* InAl₇As₈ (space group Pmm2), V_As× center (site 5 of 6), 32-atom cell: LMBJ (remark: doubtful: the moment doesn't fit the electron count, so bands are partly filled on this k-mesh) net μ_spin per cell 0.779 Bohr magnetons, maximum local spin moment 0.050 Bohr magnetons
* Nb₂Co₃Zn₂ (space group R-3m), (0001)-oriented surface, 19.0 Å film: DFT-PBEsol net magnetic moment μ 0.1 μ_B/atom
* 211 MAX phase Nb₂AlC, Pt_Nb center, 1 in 16: DFT-PBEsol ΔE_sub 2.1 eV
* CaTaNO₂ (space group I4/mcm), Nb_Ta center, 1 in 8: r2SCAN+rVV10 calculated largest Eg near the Fermi energy 1.442 eV, calculated occupied-unoccupied gap 1.442 eV [observed: undoped CaTaNO2 (orthorhombic perovskite, Pnma): band gap = 2.47 eV (powder, UV-vis diffuse reflectance)]